Computed values

hybrid DFT (HSE06) run on In₅N₂P₂As (R3m, No. 160) finished: D(E) averaged from about 0.2 eV below to about 0.2 eV above E_F = 0.059 states/eV per atom
DFT (LDA) run on Ir₂Si (Fm3̄m, No. 225) (remark: without LO-TO splitting) finished: highest phonon wavenumber at q = 0 (without LO–TO splitting) = 394 cm-1
MACE-MPA-0 (machine-learned potential) run on NiB (Cmcm, No. 63), uniaxial [010] strain of -4.5% finished: average volume per atom = 7.8 Å3/atom; vs experiment: unstrained NiB (Cmcm): volume 8.02 Å³/atom (diffraction)
hybrid DFT (HSE06) run on PdTe (R3m, No. 160) finished: lowest zone-center optical phonon frequency (negative if imaginary) = 78.04 cm-1